Simulation summary

BiSbTe3 [No. 10] | PET-MAD-S 1.6+D3(BJ) (machine-learned potential) (remark: without LO-TO splitting) | highest Γ-point phonon frequency: 168 cm⁻¹ [experiment: BiSbTe3 (alloy, R-3m): highest zone-centre phonon = 155.5 cm⁻¹ (Raman)]
Al2AsIn2P3 [No. 6] | PET-OMat-S+D3(BJ) (machine-learned potential) | ΔHf: -0.32 eV atom⁻¹
Na3PaF8 [I4/mmm], Ba substituting for Na (site 1 of 2), 1 in 6 | r²SCAN+D3(BJ)-ATM (remark: doubtful: it includes the strain energy of another functional's geometry) | substitution energy: -1.62 eV
ε-indium monoselenide [No. 187], neutral indium antisite on the selenium site (InSe) (site 1 of 2), In-rich chemical potentials, 32 atoms per supercell, biaxial ε∥ = -2% in (0001) | PBE+D4 (remark: doubtful: it includes the strain energy of another functional's geometry) | ΔEf: 1.51 eV
LiNaO6Ta2 [No. 146] | LDA | crystallographic density Dx: 7.029 g/cm³ | nearest-neighbor distance averaged over all atoms: 1.971 Å | a: 5.243 Å | unit cell dimension c: 14.52 Å | average nearest-neighbor distance around Ta (CN = 6): 1.992 Å
Mg2PdAg [Cmmm], Hg substituting for Ag, under +1.2% of biaxial strain in the (110) plane, 1 in 8 | r²SCAN | density of states within about 0.4 eV of the Fermi energy: 0.325 states/eV per atom
lanthanum yttrium oxide [No. 12] | HSE06@PBE | calculated largest energy gap near the Fermi level: 5.589 eV | calculated energy gap between occupied and unoccupied states: 5.589 eV
Fe3Ge [Pm-3m], neutral Fe vacancy, 32-atom cell, Fe-rich | PET-OMat-S (machine-learned potential) | ΔEf: 1.11 eV
Nb2Se6Ta [No. 12], sheet, 1-layer slab | vdW-DF-cx | density of states within about 0.2 eV of the Fermi energy: 0.639 states/eV per atom
(0001) Co2Ni surface [No. 164], 12.0-Å-thick slab | vdW-DF2 | magnetization M: 1.32 Bohr magnetons per atom
Na2HgSn [F-43m], (110) surface, 7.6 Å film | PET-MAD-S 1.6 (machine-learned potential) | surface formation energy: 0.39 J/m^2
(100) GaIn2P3 surface [No. 44], 8.0-Å-thick slab | LDA | calculated Eg (direct): 1.262 eV
Ge3SSe3Sn [No. 6], neutral tin vacancy (VSn), vs. pure elements, 32 atoms/cell | rVV10 | ΔEf: 1.98 eV
WMoS3Te [P3m1], Bi substituting for Te, 1 in 4 | PBE (remark: doubtful: it includes the strain energy of another functional's geometry) | substitution energy: 1.20 eV
SnGe [Pmma], (100) surface, 10.8 Å film, hydrogen-capped | PET-OMAD-S (machine-learned potential) | E_surf with the bulk solid and H2 molecules as reference states: 0.341 J/m^2
Bi2PbSe4 [No. 166], sheet, 2 monolayers | r²SCAN+rVV10 | me*: 0.12 m_e